Calculated properties

formula; symmetry; system; method; remark; result; lab value
YCu4Ga; Cmmm, orthorhombic; neutral Ga antisite on the Cu site (8-fold site), 36-atom simulation cell; r²SCAN; -; "mean radial displacement of the defect's first coordination shell (positive outward) 0.031 Å; displacement d_max of the most displaced host atom 0.098 Å"; -
rhombohedral dibismuth triselenide; R-3m, rhombohedral; Hf substituting for Bi, 1 of 14 replaced; rVV10; -; substitutional energy -1.80 eV; -
In7As5Sb2; Immm, orthorhombic; -; r²SCAN; -; "lattice constant a 4.069 Å; cell length b 5.812 Å; unit-cell parameter c 28.97 Å"; -
Zr8Au; I4/mmm, tetragonal; (001) surface, 6.3 Å thick film; EAM (force field); -; surface energy per unit area 1.29 J m⁻²; -
TaNb2ReS8; Imm2, orthorhombic; Se substituting for S (site 3 of 4), 1 of 16 replaced; HSE06+D3(BJ); doubtful: the cells may differ in a second way, such as a distortion that only some of them made, so their differences needn't come from the stated change; near-Fermi-level density of states (DOS, window half-width ≈ 0.4 eV) 0.260 states/eV per atom; -
Zr4In2N; I41/amd; (110) surface, 7.8 Å film; HISS; -; calculated Eg 0.00 eV; -
Ni6AgIn4Bi; Imm2, orthorhombic; Au substituting for Ni (site 1 of 2), 1 of 18 replaced; PBEsol; -; near-Fermi-level density of states (DOS, window half-width ≈ 0.4 eV) 0.536 states/eV per atom; -
Pd5CuIn4; P4/mmm, tetragonal; -; r²SCAN; -; enthalpy of formation -0.50 eV per atom; -
ScGe2 (scandium digermanide); Cmcm, orthorhombic; (001) surface, 7.6 Å thick film; PBEsol; -; near-Fermi-level density of states (DOS, window half-width ≈ 0.2 eV) 0.558 states/eV per atom; -
In3PAs2; I-4m2, tetragonal; (100) surface, 6.4 Å thick film; r²SCAN; -; IP 5.20 eV; -
Pt2Co2SiGe; P4mm, tetragonal; Al substituting for Si, 1 of 4 replaced; r²SCAN+rVV10; -; "near-Fermi-level density of states (DOS, window half-width ≈ 0.4 eV) 0.513 states/eV per atom; degree of spin polarisation around EF -56.35 %; net magnetic moment of the simulation cell (spin only) 7.548 μB; max. atomic spin moment ms 1.455 μB"; -
SnGe3; I-42d; Sb substituting for Sn, 1 in 8; r²SCAN+SOC; doubtful: it includes the strain energy of another functional's geometry; substitutional energy 0.65 eV; -
Mo4Rh8Co3Ni; Cm, monoclinic; -; HSE06; doubtful: it includes the strain energy of another functional's geometry; enthalpy of formation -0.21 eV per atom; -
BaRhO6I; P312, trigonal; -; SevenNet-l3i5 (machine-learned potential); -; "C44 33.66 GPa; Poisson's ratio (Voigt–Reuss–Hill average) 0.331; longitudinal acoustic velocity (polycrystalline average) 4.954 km/s; polycrystalline transverse sound velocity 2.492 km/s; Debye temperature from elastic wave velocities 331.1 K"; -
AuSnInSe3; Cmcm, orthorhombic; (110) surface, 11.5 Å thick film; HISS+SOC; -; CBM depth below vacuum 4.72 eV; -
CaZrO3 (calcium zirconium trioxide); -; slab cut parallel to the (010) plane, ≈10-Å-thick layer with the outermost Ca substituted by Zn, indices in the ordered crystal's lattice basis; r²SCAN; -; calculated Eg (direct) 2.867 eV; -
LaOH; F-43m; (110) surface, 7.9 Å film; HSE12s; doubtful: it includes the strain energy of another functional's geometry; surface energy per unit area 0.76 J m⁻²; -
cubic magnesium dioxide; -; -; DD-r²SCANH; -; "calculated largest energy gap near the Fermi level 8.989 eV; calculated occupied-unoccupied gap 8.989 eV"; MgO2 (Pa-3): optical gap 4.41 eV (nanostructure, UV-Vis absorption)
Sr2Cu4GaSn3; P-4m2, tetragonal; neutral Sn-site vacancy (4-fold site), 30-atom simulation cell; r²SCAN; -; "mean radial displacement of the defect's first coordination shell (positive outward) -0.083 Å; displacement d_max of the most displaced host atom 0.187 Å"; -
Al2SSe2; I4_1md, tetragonal; P substituting for S, 1 of 6 replaced; r²SCAN+rVV10; -; substitutional energy 2.64 eV; -
CaAgGe2; -; slab cut parallel to the (010) plane, ≈8-Å-thick layer with the outermost Ag substituted by Au, indices in the ordered crystal's lattice basis; PBEsol; -; near-Fermi-level density of states (DOS, window half-width ≈ 0.2 eV) 0.452 states/eV per atom; -
TaW2MoAs6; Cm, monoclinic; neutral W-site vacancy (8-fold site), 30-atom cell, chemical potentials of the pure elements; r²SCAN+SOC; doubtful: it includes the strain energy of another functional's geometry; E_form 2.05 eV; -
TiGeO4; I-4m2, tetragonal; (100) surface, 5.6 Å thick film; r²SCAN; -; surface energy per unit area 0.88 J m⁻²; -
Fe8Ir; C2/m, monoclinic; -; r²SCAN; -; "near-Fermi-level density of states (DOS, window half-width ≈ 0.4 eV) 0.621 states/eV per atom; degree of spin polarisation around EF -27.56 %; max. atomic spin moment ms 2.710 μB"; -